Simulation summary

With HSE06 hybrid DFT, we obtain for the (010) surface of La3PdGe3 [Imm2] (10.8 Å film) a calculated band gap of 0.00 eV.
With HSE06 hybrid DFT, we obtain for Zr2Al3 [Fdd2] a calculated band gap of 0.00 eV.
With HSE03, we obtain for the (10-11) surface of SrAs2O6 [P63/mcm] (5.9 Å film) a calculated band gap of 4.79 eV.
Calculations on the (11-20) surface of Co2PtNiCu4 [P3m1] (6.4 Å film) with DFT (PBEsol) yield a calculated band gap of 0.00 eV.
Calculations on the IrCo(10-10) surface [P-3m1] (thickness t = 6.9 Å) with r2SCAN meta-GGA yield a calculated band gap of 0.00 eV.
With r2SCAN meta-GGA, we obtain for the Ta3W2Mo(11-20) surface [P3m1] (thickness t = 9.1 Å) a calculated band gap of 0.00 eV.
With HSEsol, we obtain for the TiV3(001) surface [Cmcm] (thickness t = 8.4 Å) a calculated band gap of 0.00 eV.
Calculations on the (11-20) surface of SrNi2Ge [R-3m] (8.2 Å film) with HISS yield a calculated band gap of 0.00 eV.
With HSE06 hybrid DFT, we obtain for a (11-20) slab of strontium zinc oxide (SrZnO2) [R-3m] (thickness t = 3.8 Å) a calculated band gap of 4.37 eV. Experimentally, SrZnO2 (Pnma) has a band gap of 3.95 eV (nanostructure, optical absorption edge).
Calculations on the Ba2AuCu(010) surface [Amm2] (thickness t = 6.8 Å) with r2SCAN meta-GGA yield a calculated band gap of 0.00 eV.
Calculations on the RhCo3Ni2Al6(001) surface [C2/m] (thickness t = 12.2 Å) with HSEsol yield a calculated band gap of 0.00 eV.
With HISS, we obtain for TaNb3Ru [Cm] a calculated band gap of 0.00 eV.
With HSE12s, we obtain for the Al2MoO6(100) surface [P4_2/mnm] (thickness t = 6.7 Å) a calculated band gap of 2.14 eV.
With r2SCAN meta-GGA, we obtain for the In3AlAs2Sb2(11-20) surface [P3m1] (thickness t = 6.6 Å) a calculated band gap of 0.99 eV.
Calculations on the Ca2Au3Zn6(10-10) surface [P-62m] (thickness t = 13.2 Å) with HSE06 hybrid DFT yield a calculated band gap of 0.00 eV.
Calculations on the (11-20) surface of ScTlGeCl6 [P312] (6.7 Å film) with HSEsol yield a calculated band gap of 4.63 eV.
With optB86b-vdW, we obtain for MnNi3Te2Se2 [Cmm2] a calculated band gap of 0.00 eV.
Calculations on the Nb2Si(100) surface [I4/mcm] (thickness t = 12.3 Å) with DFT (PBEsol) yield a calculated band gap of 0.00 eV.
Calculations on TaNbAs2 [Pc] with HISS yield a calculated band gap of 0.00 eV.
With HSE06 hybrid DFT, we obtain for the (11-20) surface of HgZnO2 [R-3m] (4.8 Å film) a calculated band gap of 2.84 eV.
Calculations on the Sc2CSe(11-20) surface [R3m] (thickness t = 5.6 Å) with optB86b-vdW yield a calculated band gap of 0.70 eV.
With r2SCAN+rVV10, we obtain for lead hexafluorozirconate (PbZrF6) [Cmme] a calculated band gap of 5.65 eV.
Calculations on the (11-20) surface of BaSrPBr [R3m] (6.8 Å film) with r2SCAN meta-GGA yield a calculated band gap of 0.97 eV.
With HSEsol, we obtain for the UHg2(11-20) surface [P6/mmm] (thickness t = 10.1 Å) a calculated band gap of 0.00 eV.